{"compound": "trigonal MoVS2Se2", "space_group": "P3m1", "system": "at 1 GPa", "method": "DFT-r2SCAN", "DOS within ~0.2 eV of E_F [states/eV per atom]": 0.143, "spin polarisation in the vicinity of the Fermi level [%]": -64.72, "maximum spin magnetic moment on a single atom [μ_B]": 1.024}
{"compound": "monoclinic InGaAl4N3P3", "space_group": "Cm", "system": "-1.5% axial strain in the [100] direction", "method": "r2SCAN+D4", "cell volume per atom [A^3/atom]": 15.5}
{"compound": "tetragonal ScGaAlN3 (scandium gallium aluminum nitride)", "space_group": "I4mm", "system": "at 2.5 GPa", "method": "DFT-PBEsol", "remark": "without LO-TO splitting", "highest Γ-point phonon frequency [cm⁻¹]": 720}
{"compound": "monoclinic In2AsAlSb4", "space_group": "Pm", "method": "PET-MAD-S 1.6 (machine-learned potential)", "remark": "without LO-TO splitting", "highest Γ-point phonon frequency [cm⁻¹]": 309}
{"compound": "GaAuBi2", "space_group": "R3m", "system": "at 3 GPa", "method": "DFT-r2SCAN", "volumetric change [%]": -5.812}
{"compound": "trigonal Al2BP2As", "space_group": "P3m1", "system": "biaxially strained by -1.5% in the (10-10) plane", "method": "DFT-r2SCAN", "lowest ω_opt(Γ) (< 0 if imaginary) [cm⁻¹]": 92.43, "directionally averaged lattice thermal conductivity κ_L at 300 K [W/m·K]": 46.70, "in-plane (⊥ c) lattice thermal conductivity at 300 K [W/m·K]": 50.34, "c-axis phonon thermal conductivity κ_ph at T = 300 K [W/m·K]": 39.42, "average κ_L at 300 K (isotopically pure) [W/m·K]": 47.05}
{"compound": "tetragonal Zr-Sn compound ZrSn2", "space_group": "I4/mcm", "method": "vdW-DF2", "cell volume per atom [A^3/atom]": 29.4}
{"compound": "orthorhombic Ga4AlSb4As", "space_group": "Imm2", "method": "PET-OMat-S (machine-learned potential)", "cell volume per atom [A^3/atom]": 28.8}
{"compound": "MgAg2GeO4", "space_group": "I-4", "method": "MACE-MPA-0 (machine-learned potential)", "remark": "doubtful: the cell is unstable against strain in DFT", "elastic modulus C11 [GPa]": 90.64, "elastic modulus C12 [GPa]": 95.40, "elastic modulus C13 [GPa]": 73.36, "elastic modulus C33 [GPa]": 94.61, "elastic modulus C44 [GPa]": 7.67}
{"compound": "monoclinic RbMgCuSe2 (rubidium magnesium copper selenide)", "space_group": "P2/c", "system": "with the lattice vectors of KMgCuSe2", "method": "DFT-HSE06", "calculated VBM–CBM gap [eV]": 3.33}
{"compound": "orthorhombic Co2RuSi2 (cobalt ruthenium silicide)", "space_group": "Fmmm", "method": "DFT-HSE06", "DOS within ~0.4 eV of E_F [states/eV per atom]": 0.588, "highest Gamma-point phonon wavenumber of the calculated cell [cm⁻¹]": 547.0}
{"compound": "tetragonal PdTe (palladium monotelluride)", "space_group": "P42/mmc", "experiment": "PdTe (P63/mmc): volume 21.17 Å³/atom (diffraction)", "method": "DFT-PBEsol", "cell volume per atom [A^3/atom]": 26.6}
{"compound": "cubic Sr2HfAlO6 (strontium hafnium aluminum oxide)", "space_group": "Fm-3m", "method": "DFT-r2SCAN", "electron-phonon mass enhancement parameter λ": 0.146, "electron mean free path at 300 K [nm]": 6.978}
{"compound": "tetragonal LuZrTaO6 (lutetium zirconium tantalum oxide)", "space_group": "P42nm", "method": "DFT-PBEsol", "electron effective mass [m0]": 1.48}
{"compound": "orthorhombic KNa2MgH5 (potassium sodium magnesium hydride)", "space_group": "Immm", "method": "DFT-r2SCAN", "lowest ω_opt(Γ) (< 0 if imaginary) [cm⁻¹]": 109.1, "⟨ε_∞⟩": 2.958, "directionally averaged long-wavelength refractive index": 1.720}
{"compound": "monoclinic Sr-Cu-In compound SrCuIn", "space_group": "C2/m", "method": "DFT-r2SCAN", "remark": "doubtful: two programs disagree under PBEsol", "cell length a [Å]": 11.44}
{"compound": "Sn4PbSe5", "space_group": "I4/m", "system": "at 8 GPa", "method": "DFT (LDA)", "cell volume per atom [A^3/atom]": 23.3}
{"compound": "tetragonal Sr2Cu2HgO2Se2", "space_group": "I4/mmm", "method": "DFT (LDA)", "cell volume per atom [A^3/atom]": 17.7}
{"compound": "CuNiH3", "space_group": "Pm-3m", "method": "DFT-r2SCAN", "E_f [eV atom⁻¹]": 0.18}
{"compound": "tetragonal Zr-Fe-Ni compound Zr8Fe3Ni", "space_group": "P422", "method": "EAM (force field)", "remark": "doubtful: it relaxed to a cell whose proportions differ from the given one's by over 8%", "shear modulus (VRH average) [GPa]": 38.11, "polycrystalline Young's modulus (Hill) [GPa]": 103.9, "highest Gamma-point phonon wavenumber of the calculated cell [cm⁻¹]": 267.7, "polycrystalline Poisson's ratio ν (Hill average)": 0.363, "longitudinal sound velocity v_l (polycrystalline) [km/s]": 4.916, "polycrystalline shear wave velocity [km/s]": 2.277}
{"compound": "cubic HfIrAs (hafnium iridium arsenide)", "space_group": "F-43m", "system": "with the lattice vectors of TiIrAs", "method": "PBE0", "calculated VBM–CBM gap [eV]": 1.67}
{"compound": "hexagonal In-Cu compound InCu", "space_group": "P63/mmc", "system": "at 20 GPa", "method": "DFT (LDA)", "remark": "without LO-TO splitting", "highest Γ-point phonon frequency [cm⁻¹]": 336}
{"compound": "monoclinic Al2S2Se", "space_group": "Cc", "method": "DFT-r2SCAN", "remark": "doubtful", "electron effective mass [m0]": 0.31}
{"compound": "Zr3TeSe5", "space_group": "P31m", "system": "on the lattice of Ti3TeSe5", "method": "GAM", "calculated VBM–CBM gap [eV]": 0.00}